Calculated properties

DFT (r2SCAN) predicts that RuZr<sub>2</sub>Sc (P4mm) has a volume per atom of 20 Å³ per atom.
r2SCAN+rVV10 gives PaRb<sub>2</sub>CsS<sub>4</sub> (C2/m) a volume per atom of 31 Å³ per atom.
DFT (r2SCAN) gives LaPd2F11 (I4/mcm) a volume per atom of 15 Å³ per atom.
DFT (r2SCAN) gives Sr3Au8In3 (C2/m) a volume per atom of 24 Å³ per atom.
DFT (r2SCAN) gives CuAlS<sub>2</sub>O<sub>8</sub> (C2/m) a volume per atom of 13 Å³ per atom.
r2SCAN+rVV10 predicts that KAgHg2Cl6 (C2/c) has a volume per atom of 27 Å³ per atom.
r2SCAN+U gives La2MnSbO7 (Imma) a volume per atom of 13 Å³ per atom.
DFT (r2SCAN) predicts that UY<sub>3</sub>Na<sub>4</sub>S<sub>8</sub> (R-3m) has a volume per atom of 23 Å³ per atom.
r2SCAN+rVV10 predicts that Ba2Pd4SnBi3 (P-4m2) has a volume per atom of 26 Å³ per atom.
DFT (r2SCAN) gives AlPd<sub>5</sub>Ge (P4/mmm) a volume per atom of 15 Å³ per atom.
DFT (r2SCAN) gives HgSrF<sub>4</sub> (P4/mmm) a volume per atom of 15 Å³ per atom.
DFT (r2SCAN) gives RbSbTeO<sub>6</sub> (P312) a volume per atom of 17 Å³ per atom.
DFT (r2SCAN) gives Sn<sub>2</sub>AuMgBa (I-4m2) a volume per atom of 27 Å³ per atom.
DFT (r2SCAN) gives Zr<sub>5</sub>O<sub>2</sub> (C2/c) a volume per atom of 17 Å³ per atom.
DFT (r2SCAN) predicts that SiP2O7 (Pa-3) has a volume per atom of 11 Å³ per atom. In experiments on SiP2O7 (P21/c), the volume is 10.88 Å³/atom (diffraction).
DFT (r2SCAN) predicts that Pt<sub>2</sub>CoW (I4/mmm) has a volume per atom of 14 Å³ per atom.